Computed values

Crystal & Space group & System & Method & Remark & Result & measured \\
\hline
Ag4 Au4 Cd1 & I4/mmm, tetragonal & - & HSE & - & ΔHf -0.10 eV per atom & - \\
NbB (niobium monoboride) & I41/amd, tetragonal & pressure: 10 GPa & PBEsol+DMFT & - & maximum dynamically screened moment of a d shell in the paramagnetic state 0.052 μB; largest unscreened (instantaneous) d-shell local moment 1.681 μB; mass enhancement m*/m 1.064 & - \\
Cu2CrSnSe4 & I-42m & - & r²SCAN & - & ΔHf -0.38 eV per atom & - \\
SrCu3Si4O12 & Im-3 & - & vdW-DF2 & doubtful & conduction-band effective mass 8.82 mₑ & - \\
UNiSn5 & P4/mmm & - & GGA-PBEsol & - & D(E) averaged from about 0.2 eV below to about 0.2 eV above EF 1.376 states/eV per atom; spin polarization P close to the Fermi level 54.34 %; maximum site-projected spin moment 2.035 μB & - \\
Hf4 N4 O6 Ti1 Zr1 & Cm, monoclinic & pressure: 6 GPa & M06-2X & - & calculated band gap 6.44 eV & - \\
Co2 Fe1 Ni9 & P4/mmm, tetragonal & pressure: 4 GPa & HSE & doubtful: the cells may be in different spin or electronic states, so their differences needn't come from the stated change & D(E) averaged from about 0.4 eV below to about 0.4 eV above EF 0.274 states/eV per atom; spin polarization P close to the Fermi level -20.36 %; maximum site-projected spin moment 3.430 μB & - \\
Nb5Se2 & I4/mmm & - & r²SCAN+rVV10 & doubtful & D(E) averaged from about 0.2 eV below to about 0.2 eV above EF 0.685 states/eV per atom & - \\
As2 Cu1 K4 Rb1 & R-3m, rhombohedral & - & GGA-PBEsol & - & ΔHf -0.32 eV per atom & - \\
Cd1 O6 Se1 Sr2 & Fm-3m, cubic & constrained to the Ba2CdSeO6 lattice & BEEF-vdW & - & polycrystalline longitudinal sound velocity 4.703 km/s; polycrystalline transverse sound velocity 2.260 km/s; Debye temperature from elastic constants 311.3 K & - \\
Ba1 O6 Ru2 Sr1 & Imm2, orthorhombic & - & r²SCAN & - & D(E) averaged from about 0.2 eV below to about 0.2 eV above EF 0.247 states/eV per atom; spin polarization P close to the Fermi level -83.27 %; maximum site-projected spin moment 1.408 μB & - \\
Al3 Ca3 O14 Sn2 Ta1 & P321, trigonal & - & DFT-LDA & doubtful: it includes the strain energy of another functional's geometry & ΔHf -2.91 eV per atom & - \\
Al3 As5 Ga4 Sb2 & R3m, rhombohedral & - & PET-OMAD-S (machine-learned potential) & - & compression modulus 58 GPa & - \\
Rh1 Sn2 & I4/mcm, tetragonal & (110) biaxial strain, ε∥ = +2%, ε⊥ = 0 & GGA-PBEsol & - & D(E) averaged from about 0.2 eV below to about 0.2 eV above EF 0.421 states/eV per atom; energy relative to the unstrained structure 12.29 meV/atom; ⟨σ∥⟩ (tension positive) 5.163 GPa & - \\
D03 Ni3Sn & - & - & optB88-vdW & - & V/N 13.0 A^3/atom & volume = 13.37 Å³/atom (diffraction) \\
Sc4SeS4 & C2/m & - & GGA-PBEsol & - & calculated band gap 0.00 eV & - \\
Cd1 Cr2 O8 Sr1 & I-4m2, tetragonal & - & HSE & - & V/N 14.3 A^3/atom & - \\
Ag4 Ba1 Mg6 & P-6m2, hexagonal & sheared by +2.25% between the [11-20] and [0001] axes & r²SCAN & - & calculated band gap 0.00 eV & - \\
K2NiF4-type barium orthostannate & - & +2% [110] uniaxial strain & r²SCAN & - & V/N 16.6 A^3/atom & unstrained Ba2SnO4 (I4/mmm): volume = 16.17 Å³/atom (diffraction) \\
Al3 N1 P2 & P3m1, trigonal & - & PET-OMat-S (machine-learned potential) & - & elastic stiffness coefficient c44 42.87 GPa; Poisson's ratio from the Hill-averaged bulk and shear moduli 0.296; Vickers hardness (empirical model) 6.803 GPa; polycrystalline longitudinal sound velocity 7.840 km/s; polycrystalline transverse sound velocity 4.223 km/s; Debye temperature from elastic constants 543.9 K & - \\
MgScZr & I4mm & - & WC & - & V/N 22.6 A^3/atom & - \\
Cu5 La1 & F-43m, cubic & - & r²SCAN+SOC & - & V/N 15.2 A^3/atom & - \\
As1 Ga6 P5 & R3, rhombohedral & - & PET-OMAD-S (machine-learned potential) & - & VRH shear modulus G 43.26 GPa; Young's modulus (Voigt–Reuss–Hill average) 109.1 GPa; elastic stiffness coefficient c11 138.8 GPa; elastic stiffness coefficient c12 52.73 GPa; elastic stiffness coefficient c13 34.94 GPa; elastic stiffness coefficient c33 163.7 GPa & - \\
C2H6Te6 & P21/c & - & MS1 & - & D(E) averaged from about 0.4 eV below to about 0.4 eV above EF 0.198 states/eV per atom & - \\